Computed values

MnFe4B2P (I4/mcm); DFT-r2SCAN; mass per unit volume: 7.06 g/cc; energy relative to the most stable decomposition products: 40 meV/atom; cohesive energy (E_coh): 5.02 eV/atom; density of states at the Fermi energy: 0.58 per eV per atom
Fe2TiSi (Fm-3m); DFT-r2SCAN; modulus of rigidity (G): 171 GPa; Young modulus: 419 GPa
LaRhS3 (Pnma); DFT-r2SCAN; volume per atom: 19.6 Å^3/atom
HfO2 (hafnia) (Pca2_1), (210)-oriented surface; r2SCAN+rVV10; surface energy σ: 1.85 J/m²
Li2SrSnTe4 (I-42m), (110)-oriented surface; DFT-r2SCAN; surface energy σ: 0.31 J/m²
D03 Fe3Ni; DFT-r2SCAN; highest magnetic moment on any atom: 3.06 μ_B; volume magnetization μ_0M: 2.37 T; modulus of the electron spin polarization P(E_F): 60 %; min(E_non-FM) − E_FM: 200 meV per magnetic atom
Zn2NCl (Pna2_1); DFT-HSE06; theoretical direct band gap: 3.61 eV; vs observed: band gap 3.21 eV
YNiAl2 (Cmcm); DFT-PBEsol; volume per atom: 17.4 Å^3/atom
L12 Pt3Ga; DFT-r2SCAN; bulk elastic modulus: 240 GPa
Ti3S (Cmcm); DFT-r2SCAN; ΔE_f: -0.92 eV/atom
Bi3AsTe6 (R3m), (0001)-oriented surface; r2SCAN+rVV10 (remark: from the mean of two unlike faces); electron affinity χ from a semilocal functional: 4.52 eV; ionisation potential from a semi-local functional: 4.86 eV
NiSb2O4 (P4_2/mbc); r2SCAN+U; O vacancy formation energy E_vac at the surface: 3.62 eV
Zn4Se3S (R3m); r2SCAN+rVV10; ΔE_f: -0.85 eV/atom
Nb5Si3B (P6_3/mcm), (11-22)-oriented surface; DFT-r2SCAN; surface energy σ: 2.46 J/m²
Zr3GaC (Cmcm), (010)-oriented surface; DFT-r2SCAN (remark: on (010), with the saddle 0.86 eV below the gas); r2SCAN activation energy for H2O dissociation from the gas phase: 0.00 eV
Ga2AlAsSe3 (Cm), V(Al)^{0} center, Al-rich conditions; DFT-r2SCAN; formation enthalpy: 3.29 eV
Ba2CuS3 (Immm); DFT-r2SCAN; ΔE_f: -1.68 eV/atom
Ba8SrAu4ReO16 (Pm); DFT-HSE06; theoretical electronic band gap: 2.28 eV
Ba2(C3O3N3)(OCN) (P-1); DFT-HSE06; theoretical direct band gap: 6.10 eV; mass per unit volume: 3.53 g/cc; energy relative to the most stable decomposition products: 32 meV/atom
V3Te4 (C2/m), (20-1)-oriented surface; DFT-r2SCAN; work function φ: 4.91 eV
CdGaSbTe (R3m), interstitial H; r2SCAN+rVV10, against HSE06's band edges; ionisation energy of the defect's deepest level with respect to the closer band edge: 0.09 eV; E_C − E_D: 0.09 eV; energy of the defect's acceptor level (E_VBM = 0): 0.59 eV; ΔE_form(H_i, q = +1) at the VBM: 1.25 eV
GdNiRh (Imma); DFT-r2SCAN; volume per atom: 16.5 Å^3/atom
Pd8SbAs2 (C2/m); DFT-r2SCAN; bulk elastic modulus: 148 GPa
NaCuZrSe3 (Pnma); DFT-r2SCAN; theoretical electronic band gap: 0.50 eV; vs observed: band gap 1.0 eV (powder, diffuse reflectance)
α-Hg2MoO4 (C2/c); r2SCAN+D4; layer exfoliation energy: 36.87 meV/Å^2
CsAg (Pm-3m); DFT-r2SCAN; mass per unit volume: 4.58 g/cc; energy relative to the most stable decomposition products: 106 meV/atom; cohesive energy (E_coh): 1.67 eV/atom; density of states at the Fermi energy: 0.03 per eV per atom
LiLuW2O8 (P2/c); DD-r2SCANH with spin-orbit coupling; theoretical electronic band gap: 6.06 eV
Sc2Rh5P2 (P4/mmm); DFT-r2SCAN; bulk elastic modulus: 189 GPa
Sc2Ti2O7 (C2/m); DFT-r2SCAN; volume per atom: 13.1 Å^3/atom
In2TeSe2 (I41md); DFT-HSE06; theoretical direct band gap: 2.19 eV; theoretical E_gap with SO coupling: 2.02 eV
Sb2PSe2 (C2/m); r2SCAN+D4; mass per unit volume: 5.54 g/cc; energy relative to the most stable decomposition products: 28 meV/atom
Mg5TeSe4 (I-4m2); derived from HSE06, and from the study of self-trapping (r2SCAN, with the carrier's self-interaction removed), with any spin-orbit correction; theoretical energy gap, corrected for any spin-orbit coupling, minus the depth of the self-trapped hole (STH) state measured from the VBM: 2.00 eV